formula; space group; method; result; expt.
hexagonal BaSn3O4; P-62c, no. 190; the RPA on the rivals' mixture (on r2SCAN's orbitals); RPA energy relative to competing phases 42 meV per atom; -
orthorhombic KSrNb2O6F; Imma, no. 74; DD-r2SCANH with spin-orbit coupling; DD-r²SCANH direct–fundamental gap difference E_g,dir − E_g 0.31 eV; -
orthorhombic K3AuGe4; Pmmn, no. 59; r2SCAN; magnetic moment per atom 0.00 Bohr magnetons per atom; -
nordenskiöldine (CaSn(BO3)2); -; HSE06; "lattice thermal conductivity κ_a at 300 K (Boltzmann transport, HSE06 hybrid functional) 12.63 W m-1 K-1; lattice thermal conductivity along the b axis at 300 K from the Boltzmann transport equation with HSE06 12.63 W m-1 K-1; lattice thermal conductivity along the c axis at 300 K (BTE, HSE06) 7.21 W m-1 K-1; phonon MFP at 50% of cumulative κ_L at 300 K from the HSE06 Boltzmann transport equation 50.5 nm; orientation-averaged phonon thermal conductivity at 300 K excluding phonon-isotope scattering (BTE with the HSE06 hybrid functional) 11.13 W m-1 K-1; τ_4ph⁻¹/τ_tot⁻¹ for heat-carrying phonons at T = 300 K (HSE06, Boltzmann equation) 4.2 %"; -
orthorhombic CaPdZn; Pnma, no. 62; r2SCAN; "ρ 5.89 g/cm3; ΔE vs. competing phases -17 meV per atom; cohesion energy 3.20 eV atom⁻¹; DOS(E_F) 0.35 per eV per atom"; -
SrAs2O6; P-31m; r2SCAN; incompressibility 126 GPa; -
tetragonal Ag2HgGeTe4; I-4, no. 82; r2SCAN; incompressibility 43 GPa; -
CaOsSi2; P21/m; Eliashberg theory (on r2SCAN's linear response, with PBEsol's spin-orbit correction); "λ × mean-squared phonon energy from r2SCAN (SOC correction included, if any) 272 meV²; logarithmic moment ω_log of the Eliashberg spectral function at the r2SCAN level, after any spin-orbit correction 16.4 meV"; -
monoclinic Sc5Se6; C2/m, no. 12; r2SCAN; volume 21.9 Å^3/atom; -
tetragonal CuAg; P4/mmm, no. 123; r2SCAN; "shear modulus G 38 GPa; elastic modulus 103 GPa"; -
tetragonal CaMnSi; P4/nmm, no. 129; r2SCAN; "maximum on-site magnetic moment 3.75 μ_B; magnetization 0.00 T; FM stabilisation energy against the most favourable competing order -297 meV per magnetic atom"; ordered moment 3.27 μB (powder, for Mn, neutron diffraction)
(010)-oriented orthorhombic Sc3HfO4 surface; Cmmm, no. 65; r2SCAN; surface energy γ 1.04 J/m²; -